Crystal  Space group  System  measured  Theory  Remark  Net moment [μB/atom]
C4 Cr1 Hf1 Nb2  C2/m, No. 12  in the unit cell of TiCrNb2C4  -  r²SCAN  -  0.25
Al2 Co5 Zr1  R-3m, No. 166  in the unit cell of VCo5Al2  -  GGA-PBEsol  doubtful  0.52
Cl3 Mn1  R-3, No. 148  -  -  rev-vdW-DF2  -  1.00
A15 Fe  -  -  Fe (bcc, Im-3m): saturation moment per atom = 2.2 μB  WC  -  2.44
Br6 Cr1 Cs2 Li1  P-3m1, No. 164  ↑↑ spin arrangement  -  r²SCAN  -  0.30
K1 Te6 U2  Immm, No. 71  +0.75% [001] uniaxial strain  -  GGA-PBEsol  -  0.42
Rh2 Sn1 U2  P4/mbm, No. 127  ε_biax = +4.5% in the (001) plane  -  GGA-PBEsol  -  0.51
Al1 Fe1 Ga4  I4/mcm, No. 140  +3% [110] uniaxial strain  -  WC  -  0.08
Cl1 Eu1 H1  P4/nmm, No. 129  -  -  PBE0  -  2.33
Ag1 Er1 Te2  P-421m, No. 113  at a pressure of 4 GPa  -  HSE06  -  0.75
F8 Mg2 Ni1 Sr1  P2/m, No. 10  ↑↑ spin arrangement  -  rVV10+U  -  0.17
D022 VPt3  I4/mmm, No. 139  ε_biax = -1.5% in the (100) plane  unstrained VPt3 (I4/mmm): saturation moment per atom = 0.025 μB (4.2 K, high-field magnetization to 150 kOe)  r²SCAN  -  0.25
Fe4CoNi15  P4/mmm  at 3 GPa  -  HSE06  -  1.40
Fe2 Pd7  P-62m, No. 189  in the unit cell of Fe2Ni7  -  r²SCAN  -  0.92
N1 Ti1  P-6m2, No. 187  -  -  r²SCAN  -  0.38
Al2 Mg2 Mn1 S6  C2/m, No. 12  -  -  r²SCAN  -  0.45
Al1 B4 Mn2 Ta1  Pmmm, No. 47  -  -  r²SCAN  -  0.57
Br2 Cu1 Fe1 I2  P1, No. 1  -  -  LDA  -  0.00
Br5 I1 K2 Mo1  I4mm, No. 107  -  -  mBEEF  -  0.22
CoOF  P41212  spins parallel  -  LDA  -  0.33
WFe2AuN  P4/mmm  -  -  GGA-PBEsol  not the ground state  0.94
Fe2 Si1  P-62m, No. 189  at a pressure of 6 GPa  -  r²SCAN  -  1.49
I3 Mn1  P63/mcm, No. 193  -  -  rMS-RPBEl  -  1.00
Co1 Ni3 Ru6  P4mm, No. 99  ε_biax = -1.2% in the (001) plane  -  SOGGA  doubtful  0.09